Computed values

TM predicts that Hf2FeSi (space group Amm2) has a density of states within about 0.2 eV of the Fermi level of 0.606 states/eV per atom and a mean Fermi velocity of 2.656 10⁵ m/s.
LDA predicts that CrF$_{6}$Hf (space group I4/mmm) has a volume of 16.3 Å³/atom.
SCAN+rVV10 predicts that Hf4C2AsS (space group P-6m2) (-0.5% uniaxial strain along [0001]) has a density of states within about 0.2 eV of the Fermi level of 0.328 states/eV per atom.
HSE06 predicts that AlGa$_{6}$NSb$_{6}$ (space group Imm2) has a computed band gap of 0.00 eV.
MACE-MPA-0+D3(BJ) (machine-learned potential) predicts that LuScGe2O7 (space group C2) (remark: without LO-TO splitting) has a top optical phonon of 884 cm-1.
rev-vdW-DF2 predicts that Br (space group Cmce) has a density of 4.399 g/cm³, a mean distance to the nearest neighbour of 2.419 Å, a lattice constant a of 6.801 Å, a lattice constant b of 4.132 Å, a lattice constant c of 8.586 Å and a mean distance from the Br site to its first shell of neighbours of 2.419 Å. Experiment gives it a density of 4.1 g/cm³ (orthorhombic) and a = 6.598, b = 4.493, c = 8.701 Å (80 K, diffraction, on the paper's own axes).
SCAN+rVV10 gives Cu$_{4}$RuTa (space group F-43m) a density of states within about 0.2 eV of the Fermi level of 0.566 states/eV per atom.
TPSSh predicts that SeTe$_{7}$Zn$_{8}$ (space group Pmm2) (+2.4% shear strain between [100] and [001]) has a computed band gap of 1.73 eV.
r²SCAN predicts that Al$_{8}$Ir (space group I4/mmm) (at 10 GPa) has a density of states within about 0.2 eV of the Fermi level of 0.391 states/eV per atom.
optB88-vdW predicts that Cl$_{2}$FHKV (space group Pmmm) has a density of states within about 0.2 eV of the Fermi level of 0.464 states/eV per atom, a spin polarisation near the Fermi level of 100 % and a largest spin moment on one atom of 1.860 μB.
MACE-MPA-0 (machine-learned potential) predicts that BNiTa (space group Cmcm) (at 2 GPa) has a volume of 11.0 Å³/atom.
optB88-vdW predicts that CdY (space group Pm-3m) (on the lattice of ZnY) has a bulk modulus of 106 GPa.
PBEsol gives As$_{2}$Ba$_{3}$BiNa$_{3}$ (space group P-62m) (at 3 GPa) a volume of 28.7 Å³/atom.
r²SCAN predicts that cubic O$_{2}$Zr has a volume of 11.0 Å³/atom. In the lab, it shows a volume of 11.34 Å³/atom (diffraction).
MS2 gives CoTa (space group Pm-3m) (remark: not the ground state) a density of states within about 0.2 eV of the Fermi level of 0.379 states/eV per atom, a mean Fermi velocity of 4.689 10⁵ m/s, a spin polarisation near the Fermi level of 31.87 % and a largest spin moment on one atom of 1.506 μB.
r²SCAN+D3(BJ) predicts that BCd$_{2}$F$_{2}$KO$_{3}$ (space group R32) (remark: doubtful: it includes the strain energy of another functional's geometry) has an energy of formation of -2.10 eV/atom.